Formula  Space group  Case  Theory  Remark  Result  lab value
TaNbCo2Ge2  P-4m2  -  r2SCAN  -  volume 15.2 Å³/atom  -
TlHI2  C2/c, no. 15  -  rVV10  -  ΔEf -0.49 eV atom⁻¹  -
CuAlS2  P6_3/mmc, no. 194  uniaxially strained by +2.4% along [11-20]  GAM  without LO-TO splitting  highest phonon wavenumber at q = 0 (without LO–TO splitting) 458 1/cm  unstrained CuAlS2 (I-42d): highest zone-centre phonon 446 cm⁻¹ (single crystal, 300 K, Raman scattering)
VSiC2  R3m  -  PBEsol  without LO-TO splitting  highest phonon wavenumber at q = 0 (without LO–TO splitting) 770 1/cm  -
GaAl4N5  I-4  -  r2SCAN  -  lowest q = 0 optical phonon frequency ν_opt (minus sign if imaginary) 252.4 1/cm; average lattice thermal conductivity at 300 K 103.7 W/(m K); κ_lat ⊥ c at 300 K 107.0 W/(m K); lattice thermal conductivity κL along c at 300 K 97.04 W/(m K); orientation-averaged phonon thermal conductivity at 300 K for isotopically pure material 107.3 W/(m K)  -
ilmenite-type NiTiO3  -  uniaxial ε_[0001] = -1.5%, ε⊥ = 0  SevenNet-l3i5 (machine-learned potential)  not the ground state; without LO-TO splitting  highest phonon wavenumber at q = 0 (without LO–TO splitting) 667 1/cm  unstrained NiTiO3 (R-3): highest zone-centre phonon 705 cm⁻¹ (powder, Raman spectroscopy)
LiC2N2Br  C2/m, no. 12  -  PBEsol  doubtful  b 3.967 angstrom; β angle of the conventional unit cell 92.12 °  -
V3S2Se3Te  Cm, no. 8  -  r2SCAN+D3(BJ)  -  volume 20.3 Å³/atom  -
InNi2Sn  P4/mmm  -  HSE06  -  B0 130 GPa  -
AlCu  P6/mmm, no. 191  uniaxially strained by +1.2% along [1-100]  r2SCAN+D4  -  volume 14.8 Å³/atom  unstrained AlCu (C2/m): volume 14.03 Å³/atom (diffraction)
Mn3Mg2STe4  R3m, no. 160  -  r2SCANh  not the ground state  theoretical band gap 1.44 eV  -
Mg3Nb2O8  R-3m, no. 166  -  OFR2  -  ΔEf -2.77 eV atom⁻¹  -